Calculated properties

| Crystal | Space group | System | experimental value | Functional | Remark | Result |
|---|---|---|---|---|---|---|
| K$_{2}$MgH$_{4}$Cr$_{2}$O$_{10}$ | No. 2 | - | - | DD-r²SCANH | - | calculated widest band gap in the vicinity of the Fermi level 6.489 eV; calculated occupied-unoccupied gap 6.489 eV |
| Ca2LaFeO6 | R-3 | neutral O vacancy, 40-atom cell | - | DD-RSH-CAM | not the ground state; doubtful | calculated widest band gap in the vicinity of the Fermi level 1.266 eV |
| K3HWOS4 | Pmn21 | - | - | CAM-B3LYP | - | calculated widest band gap in the vicinity of the Fermi level 6.320 eV; calculated occupied-unoccupied gap 6.320 eV |
| ordered Mg$_{0.25}$Cd$_{0.25}$Zn$_{0.5}$Te | No. 82 | silver-for-zinc substitution (site 1 of 2), 1 out of 8 | - | r²SCAN+rVV10 | - | calculated widest band gap in the vicinity of the Fermi level 1.683 eV; calculated occupied-unoccupied gap 0.000 eV |
| Al4P3As | P-4m2 | Ga substituting for Al (next to 4 P), 1 in 16 | - | HISS | - | calculated widest band gap in the vicinity of the Fermi level 2.374 eV; calculated occupied-unoccupied gap 2.374 eV |
| TlSnCl$_{3}$ (thallium tin trichloride) | No. 161 | neutral tin on the thallium site, 30-atom simulation cell | - | HSE06 hybrid DFT | - | calculated widest band gap in the vicinity of the Fermi level 1.514 eV; calculated occupied-unoccupied gap 1.168 eV; total magnetization of the cell 1 μ_B; maximum local spin moment 0.290 μ_B |
| ordered InAs$_{0.875}$Sb$_{0.125}$ | No. 115 | - | - | r²SCANh | - | calculated widest band gap in the vicinity of the Fermi level 0.450 eV; calculated occupied-unoccupied gap 0.450 eV |
| NaBaIrH6 | F-43m | Ti substituting for Ir, 1 in 4 | - | TASK | - | calculated widest band gap in the vicinity of the Fermi level 2.290 eV; calculated occupied-unoccupied gap 0.000 eV |
| MgZn2SSe2 | Imm2 | - | - | HSE06 hybrid DFT | - | calculated widest band gap in the vicinity of the Fermi level 2.876 eV; calculated occupied-unoccupied gap 2.876 eV |
| scheelite-type yttrium orthovanadate | - | lanthanum-for-yttrium substitution, 1 out of 4 | undoped YVO4 (I41/amd): band gap 3.8 eV | DFT-LDA | - | calculated widest band gap in the vicinity of the Fermi level 2.721 eV; calculated occupied-unoccupied gap 2.721 eV |
| ordered In$_{0.625}$Ga$_{0.375}$Se | No. 156 | aluminum-for-indium substitution (site 5 of 5), 1 out of 15 | - | RS-DDH | - | calculated widest band gap in the vicinity of the Fermi level 1.311 eV; calculated occupied-unoccupied gap 1.311 eV |
| MoO$_{2}$Cl$_{2}$ (molybdenum(VI) dichloride dioxide) | - | nitrogen-for-oxygen substitution (site 2 of 2) in a sheet, 12.5% N doping | - | HSE06 hybrid DFT | - | calculated widest band gap in the vicinity of the Fermi level 1.882 eV; calculated occupied-unoccupied gap 1.392 eV; total magnetization of the cell 1 μ_B; maximum local spin moment 0.385 μ_B |
| ordered Mg$_{0.125}$Hg$_{0.25}$Zn$_{0.625}$S | No. 156 | - | - | HSE06 hybrid DFT | - | calculated widest band gap in the vicinity of the Fermi level 1.725 eV; calculated occupied-unoccupied gap 1.725 eV |
| AgNO$_{3}$ (silver(I) nitrate) | No. 167 | neutral oxygen vacancy, 30-atom simulation cell | - | r2SCAN meta-GGA | - | calculated widest band gap in the vicinity of the Fermi level 2.157 eV; calculated occupied-unoccupied gap 2.157 eV |
| zinc silicate phase II | - | molybdenum-for-silicon substitution, 1 out of 6 | undoped Zn2SiO4 (willemite, R-3): band gap 5.4 eV | DD-r²SCANH | doubtful | calculated widest band gap in the vicinity of the Fermi level 3.195 eV |
| Hf$_{2}$PtS$_{4}$Se$_{2}$ | No. 156 | arsenic-for-selenium substitution (next to 3 Hf), 7.14% As doping | - | HSE06+D3(BJ) | - | calculated widest band gap in the vicinity of the Fermi level 0.624 eV; calculated occupied-unoccupied gap 0.000 eV |
| Rb$_{7}$Au$_{5}$O$_{2}$ | No. 71 | neutral oxygen vacancy, 28-atom simulation cell | - | HSE06 hybrid DFT | doubtful: a label or description may not fit the structure that was computed | calculated widest band gap in the vicinity of the Fermi level 0.269 eV; calculated occupied-unoccupied gap 0.269 eV |
| NbPO$_{5}$ (niobium oxide phosphate) | No. 129 | tantalum-for-niobium substitution, 1 out of 4 | - | r2SCAN meta-GGA | - | calculated widest band gap in the vicinity of the Fermi level 3.726 eV; calculated occupied-unoccupied gap 3.726 eV |
| SrCoAsO$_{6}$ | No. 149 | - | - | HISS | - | calculated widest band gap in the vicinity of the Fermi level 2.889 eV; calculated occupied-unoccupied gap 2.889 eV; maximum local spin moment 1.793 μ_B |
| tetragonal LaVO4 | I41/amd | Nb substituting for La, 1 in 6 | undoped LaVO4 (monoclinic monazite, P21/c): band gap 3.5 eV (powder) | r2SCAN meta-GGA | - | calculated widest band gap in the vicinity of the Fermi level 2.918 eV; calculated occupied-unoccupied gap 0.305 eV |
| YScO3 | Pnma | - | YScO3 (amorphous): band gap 6.0 eV (film) | HSEsol | - | calculated widest band gap in the vicinity of the Fermi level 6.364 eV; calculated occupied-unoccupied gap 6.364 eV |
| Ga$_{2}$Al$_{4}$P$_{3}$As$_{3}$ | No. 25 | - | - | HSE06 hybrid DFT | - | calculated widest band gap in the vicinity of the Fermi level 1.979 eV; calculated occupied-unoccupied gap 1.979 eV |
| SrGeF$_{6}$ (strontium hexafluorogermanate) | No. 148 | neutral strontium vacancy, 32-atom simulation cell | - | DD-PBE0 | - | calculated widest band gap in the vicinity of the Fermi level 9.035 eV; calculated occupied-unoccupied gap 1.080 eV; total magnetization of the cell 2 μ_B; maximum local spin moment 0.277 μ_B |
| InAl5Sb6 | Pm | neutral In vacancy, 48-atom cell | - | HSE06 hybrid DFT | - | calculated widest band gap in the vicinity of the Fermi level 1.021 eV; total magnetization of the cell 1 μ_B; maximum local spin moment 0.218 μ_B |
| ordered Sn$_{0.25}$Si$_{0.75}$ | No. 115 | neutral tin on the silicon site (site 3 of 5), 24-atom simulation cell | - | HSE12 | - | calculated widest band gap in the vicinity of the Fermi level 0.728 eV; calculated occupied-unoccupied gap 0.728 eV |
| Sr$_{2}$SnO$_{4}$ (strontium orthostannate) | No. 64 | - | optical gap 4.6 eV (roughly, at an unstated temperature, by optical absorption) | M06-SX | - | calculated widest band gap in the vicinity of the Fermi level 5.149 eV; calculated occupied-unoccupied gap 5.149 eV |
| Ba$_{6}$HfO$_{8}$ | No. 225 | strontium-for-barium substitution, 1 out of 12 | - | HSE06 hybrid DFT | - | calculated widest band gap in the vicinity of the Fermi level 3.781 eV; calculated occupied-unoccupied gap 3.781 eV |
| ordered AgIn$_{0.5}$Al$_{0.5}$Te$_{2}$ | No. 82 | - | - | vdW-DF3-opt1 | - | calculated widest band gap in the vicinity of the Fermi level 0.546 eV; calculated occupied-unoccupied gap 0.546 eV |
| Cd3HgS4 | P1 | neutral S vacancy (site 1 of 8), 32-atom cell | - | ωB97X | - | calculated widest band gap in the vicinity of the Fermi level 6.552 eV; calculated occupied-unoccupied gap 6.552 eV |
| WO3 | P-421m | - | WO3 (phase not stated): band gap 2.8 eV (orthorhombic) | HSE06 hybrid DFT | - | calculated widest band gap in the vicinity of the Fermi level 2.548 eV; calculated occupied-unoccupied gap 2.548 eV |
| fergusonite lanthanum niobate | - | lutetium-for-lanthanum substitution, 1 out of 4 | undoped LaNbO4 (monoclinic fergusonite, C2/c): band gap 4.35 eV (powder, UV-vis diffuse reflectance) | DSH | doubtful: the cells may differ in a second way, such as a distortion that only some of them made, so their differences needn't come from the stated change | calculated widest band gap in the vicinity of the Fermi level 6.646 eV; calculated occupied-unoccupied gap 6.646 eV |
| Mg$_{3}$V$_{2}$O$_{8}$ (magnesium orthovanadate) | No. 64 | - | optical gap 3.85 eV (fundamental absorption boundary, optical absorption) | BEEF-vdW | - | calculated widest band gap in the vicinity of the Fermi level 3.349 eV; calculated occupied-unoccupied gap 3.349 eV |